DFT results

Within DFT-PBE, Al3BN4 (space group P-43m) (remark: without LO-TO splitting) is found to have a highest Γ-point phonon frequency of 752 cm⁻¹. Within SevenNet-0 (machine-learned potential), Ti$_{2}$ZrO$_{6}$ (space group Immm) is found to have a volume of 10.1 Å³/atom. K2BaSi4 (space group Ima2) (+2.4% uniaxial strain along [010]) was studied in PBE0, where its computed bandgap equals 2.33 eV. Within DFT-PBE, SrAl2TiO6 (space group P4/mmm) (on the lattice of SrAl2ZrO6) is found to have a computed E$_{g}$^dir of 0.847 eV. antiperovskite Co$_{3}$SnC ((001) in-plane biaxial strain of +2.4%) was studied in DFT-PBE, where its density of states within about 0.2 eV of the Fermi energy equals 0.771 states/eV per atom, its spin polarization P close to the Fermi level equals -26.97 %, its maximum spin magnetic moment on a single atom equals 0.707 μB, its strain energy per atom equals 14.64 meV/atom and its average of the two in-plane principal stresses (tension taken as positive) equals 8.320 GPa. ordered Ta$_{0.5}$Nb$_{0.5}$W (space group P2/m) (-3% uniaxial deformation along [100]) was studied in DFT-PBEsol, where its computed bandgap equals 0.00 eV. Within SCAN, 1T-HfSe2 (space group P-3m1) is found to have a computed bandgap of 0.52 eV. Experimentally, it has a band gap of 1.1 eV. W3MoO12 (space group Pmm2) (-0.75% biaxial strain in the (100) plane) was studied in DFT-PBEsol, where its length of lattice vector a equals 5.354 Å, its unit-cell parameter b equals 10.56 Å, its unit-cell edge length c equals 3.907 Å, its crystallographic density D$_{x}$ equals 6.307 g/cm3, its average nearest-neighbor distance ⟨d$_{NN}$⟩ equals 1.826 Å and its minimum first-shell distance around O equals 1.720 Å. Within DFT-PBEsol, rocksalt YAs (-2.25% strain along [001], no Poisson relaxation) is found to have a density of states within about 0.2 eV of the Fermi energy of 0.118 states/eV per atom, a strain energy per atom of 8.546 meV/atom and a uniaxial stress (tension positive) of -5.190 GPa. Na2La2Ti3O10 (space group I4/mmm) (+4.5% biaxial strain in the (001) plane) was studied in DFT-r2SCAN, where its direction-averaged hole mass m$_{h}$ (harmonic mean) equals 1.567 m₀. Within DFT-HSE06, Ta$_{2}$O$_{5}$ (space group Cm) (+3% shear, axes [100] and [010]) is found to have a computed bandgap of 4.57 eV. Experiment gives unstrained Ta2O5 (phase not stated) a band gap of 3.85 eV (crystalline). Ag3Pd3Sn2 (space group Pm) was studied in DFT-PBEsol, where its E$_{f}$ equals -0.31 eV per atom. Within DFT-PBE, MgCdSn2O6 (space group R3) (at 4 GPa) is found to have a softest optical mode frequency at q = 0 (negative if unstable) of 115.8 cm⁻¹, a one-third of the trace of the high-frequency dielectric tensor of 4.348 and a long-wavelength refractive index n$_{∞}$ averaged over polarisation directions of 2.085. Within MACE-MPA-0 (machine-learned potential), Ba$_{5}$Si$_{3}$ (space group I4/mcm) is found to have a volume of 37.0 Å³/atom. Measurements on Ba5Si3 (P4/ncc) find a volume of 36.77 Å³/atom (diffraction). Within PBE+D3(BJ), LiAlI$_{4}$ (space group I4$_{1}$md) is found to have a crystallographic density D$_{x}$ of 4.122 g/cm3, an average nearest-neighbor distance ⟨d$_{NN}$⟩ of 2.564 Å, a length of lattice vector a of 8.344 Å and a unit-cell edge length c of 25.06 Å. HfZrO4 (space group Pc) was studied in DFT (LDA), where its computed E$_{g}$^dir equals 4.200 eV. Within PBEsol+D3, PbSiGe6 (space group Amm2) (+0.8% uniaxial strain along [010]) (remark: doubtful: the k-mesh, or the interpolation on it, may be too coarse) is found to have a density of states within about 0.2 eV of the Fermi energy of 0.071 states/eV per atom. MgPb2Hg3S6 (space group P4/mmm) was studied in DFT-PBE, where its computed bandgap equals 0.00 eV. In$_{3}$BN$_{4}$ (space group P3m1) was studied in DFT (LDA), where its crystallographic density D$_{x}$ equals 6.714 g/cm3, its average nearest-neighbor distance ⟨d$_{NN}$⟩ equals 1.911 Å, its length of lattice vector a equals 3.289 Å, its unit-cell edge length c equals 10.86 Å and its mean distance between the indium site and the 4 closest atoms equals 2.090 Å. Within optB88-vdW, W$_{3}$TaGeSi$_{7}$ (space group Cm) (remark: doubtful: it includes the strain energy of another functional's geometry) is found to have an E$_{f}$ of -0.12 eV per atom. An ultrathin sheet of ordered In$_{0.5}$Ga$_{0.5}$Se was studied in DFT (LDA), where its length of lattice vector a equals 3.819 Å, its average nearest-neighbor distance ⟨d$_{NN}$⟩ equals 2.527 Å and its distance between the outermost atomic planes equals 5.043 Å. monoclinic ZrO$_{2}$ (-1.5% uniaxial deformation along [010]) was studied in DFT-PBEsol, where its volume equals 11.6 Å³/atom. In the lab, unstrained ZrO2 (P21/c) shows a volume of 11.74 Å³/atom (diffraction). Within WC, Ga5P2As2Sb (space group Imm2) is found to have a direction-averaged hole mass m$_{h}$ (harmonic mean) of 0.102 m₀. GaAlAsBi (space group R3m) ((11-20) in-plane biaxial strain of +0.5%) was studied in PET-OMAD-S (machine-learned potential), where its volume equals 27.4 Å³/atom. Au2CuSn3 (space group P63/mcm) (+1% biaxial strain in the (0001) plane) was studied in DFT-r2SCAN, where its computed bandgap equals 0.00 eV. Within DFT-r2SCAN, rocksalt ScN (space group Fm-3m) (in the unit cell of HfN) is found to have a computed bandgap of 0.34 eV. Experimentally, unstrained ScN (Fm-3m) has a band gap of 0.9 eV. CaLaAlO$_{4}$ (space group I4mm) was studied in DFT-PBEsol, where its K$_{0}$ equals 168 GPa. Within LAK, CsCl-type RuAl (at a pressure of 12 GPa) is found to have a volume of 12.9 Å³/atom. In experiments on RuAl (Pm-3m) at ambient pressure, the volume is 13.39 Å³/atom (diffraction). PbZrSe$_{3}$ (space group P4mm) (in the unit cell of PbZrS$_{3}$) was studied in SCAN, where its computed E$_{g}$^dir equals 0.655 eV. KLaZr$_{2}$O$_{6}$ (space group I-42m) was studied in DFT-PBE (remark: doubtful: it includes the strain energy of another functional's geometry), where its E$_{f}$ equals -3.25 eV per atom. Within DFT-PBEsol, CsGeBrI$_{2}$ (space group Pmm2) is found to have a crystallographic density D$_{x}$ of 4.658 g/cm3, an average nearest-neighbor distance ⟨d$_{NN}$⟩ of 2.974 Å, a length of lattice vector a of 5.816 Å, a unit-cell parameter b of 8.075 Å, a unit-cell edge length c of 8.186 Å and a mean first-shell distance at the Br site of 2.563 Å. Cs$_{2}$CuAlCl$_{6}$ (space group P4/mmm) (in the unit cell of Cs$_{2}$CuAlBr$_{6}$) was studied in DFT-PBE, where its average nearest-neighbor distance ⟨d$_{NN}$⟩ equals 2.708 Å and its mean first-shell distance at the Cl site equals 2.551 Å.